| Formula | Symmetry | Method | Volume per atom [Å³/atom] | experiment |
|---|---|---|---|---|
| TiZn3 | P6_3/mmc | PBEsol | 14.2 | TiZn3 (Pm-3m): volume 15.20 Å³/atom (diffraction) |
| MgScCu2 | P63/mmc | PET-OMat-S (machine-learned potential) | 16.8 | - |
| La2Pt2In | P4/mbm | r²SCAN | 24.8 | - |
| Lu2ZrO5 | Cmcm | SevenNet-l3i5 (machine-learned potential) | 15.2 | - |
| ZrMoGe | Pnma | PET-OMat-S (machine-learned potential) | 17.6 | - |
| TaNbN2 | P-6m2 | r²SCAN | 10.8 | - |
| Sc6PtTe2 | P-62m | PET-MAD-S 1.6 (machine-learned potential) | 22.2 | - |
| YRuCo2Ga4 | R-3m | MACE-MPA-0 (machine-learned potential) | 15.8 | - |
| hexagonal YSi2 | - | PET-MAD-S 1.6 (machine-learned potential) | 19.2 | volume 17.71 Å³/atom (diffraction) |
| KPrS2 | R-3m | PBEsol | 26.8 | volume 27.77 Å³/atom (302 K, diffraction) |
| Cu2Al2TeSeS2 | P1 | PET-MAD-S 1.6+D3(BJ) (machine-learned potential) | 20.8 | - |
| Ga3B5In4P8As4 | C2 | PBEsol | 18.3 | - |
| rock-salt MgS | - | MACE-MPA-0+D3(BJ) (machine-learned potential) | 17.0 | volume 17.61 Å³/atom (diffraction) |
| Ti5IrGa2 | I4/mmm | r²SCAN+D3(BJ) | 15.2 | - |
| CsZnBr3 | C2/m | HSE06 | 38.6 | - |
| Sn4SSe2Te | P4/mmm | r²SCAN | 28.0 | - |